Calculated properties

Compound  Symmetry  Case  Theory  Remark  Calculated band gap [eV]  measured
VInBa$_2$O$_6$  P4/mmm  -  AM05  -  0.00  -
PdPt$_3$Si$_4$  Pm  +0.75% biaxial strain parallel to (010)  DFT-LDA  -  0.00  -
SiP$_2$O$_7$  P6$_3$/m  (0001) in-plane biaxial strain of +3%, no out-of-plane cell relaxation  HSE06@PBE  -  7.72  -
InSc$_2$Y$_3$N$_6$  P3m1  (0001) in-plane biaxial strain of +1%, no out-of-plane cell relaxation  PW91  -  0.53  -
GeO$_2$  I4$_1$/amd  -  GW (G0W0@PBEsol)  -  4.58  GeO2 (rutile, P42/mnm): optical gap 5.35 eV (direct-allowed transition)
tetragonal BaCaTi$_2$O$_6$  No. 99  +3% biaxial strain in the (001) plane, other dimensions held  HSEsol  -  3.07  -
Ga5AlAs6  P3m1  -  HSE06+D3(BJ)  -  1.42  -
SbFeO$_3$  P4mm  -  PBE+rVV10L+U  not the ground state  0.76  -
Sn$_2$CSi  P3m1  under 4.5 GPa  DFT (PBE)  -  0.00  -
GaIn$_3$N$_4$  Cm  -  PBE+D3(BJ)  doubtful: so small a gap may close between the k-points  0.05  -
wurtzite CdO  -  (0001) in-plane biaxial strain of +2%, no out-of-plane cell relaxation  PBE0  -  1.78  unstrained CdO (phase not stated): band gap 0.84 eV (100 K, indirect, thermoreflectance)
HfZrSr$_2$S$_6$  P-3m1  under 4.5 GPa  DFT (PBEsol)  -  0.00  -
As$_2$SeS$_2$  -  2D sheet  HSE06 hybrid DFT  -  2.93  -
CuAu-ordered Ga$_2$PAs  -  -1% biaxial strain parallel to (100)  HSE06@PBE  -  1.66  unstrained Ga2PAs (alloy, F-43m): band gap 2.0 eV (300 K)
ZnCd2Se2Te  P3m1  -  PBE+D3  -  0.53  -
BaPt2Se3  P41212  -  HSE06@PBE  -  1.63  -
HfSi$_2$N$_4$  Pm  -  HSE06@PBE  -  3.79  -
TiFe$_2$PbO$_6$  R3  -  HSE03  -  2.29  -
InScY$_2$N$_4$  R3m  -  DFT (PBEsol)  -  0.80  -
PtRu$_9$  P-6m2  -  LDA (VWN)  -  0.00  -
InS  I4/mcm  +1.5% uniaxial strain along [001]  HSE06@PBE  -  0.83  unstrained InS (Pnnm): band gap 1.9 eV (single crystal, 300 K, optical measurements)
InCuI$_3$Br  Cm  -  r2SCAN meta-GGA  -  0.36  -
PbGeZr2O6  P4/mmm  -  r2SCAN meta-GGA  -  2.18  -
BeBaSe$_2$  P3m1  -  HSE03  -  1.50  -
Zn$_5$V$_4$  I4/mmm  -1.6% biaxial strain parallel to (001)  AM05  -  0.00  -
Al$_2$O$_3$  R-3  +0.8% biaxial strain parallel to (0001)  DFT (PBE)  -  5.58  unstrained Al2O3 (R-3c): band gap 8.8 eV
MoHfTe$_4$  P-6m2  in the unit cell of TiMoTe$_4$  rev-vdW-DF2  -  0.00  -
α-PbO2-type TiO$_2$  -  -  HSE06 hybrid DFT  -  4.10  TiO2 (Pbcn): optical gap 3.18 eV (nanostructure, roughly, taken as an indirect gap, at an unstated temperature, by EELS and diffuse reflectance, on a nanocrystalline powder)
rock-salt MgS  Fm-3m  -  GW (G0W0@PBE)  -  4.23  -
AlScLa$_2$O$_6$  I4/m  -  HSE06 hybrid DFT  -  4.93  -
WNbTa$_2$C$_4$  P-6m2  -3% biaxial strain parallel to (0001)  DFT (PBEsol)  -  0.00  -
w-BN  -  (11-20) in-plane biaxial strain of +1.6%, no out-of-plane cell relaxation  GW (G0W0@PBE)  -  6.67  unstrained BN (hexagonal (α-BN), P63/mmc): band gap 6.0 eV (approximate)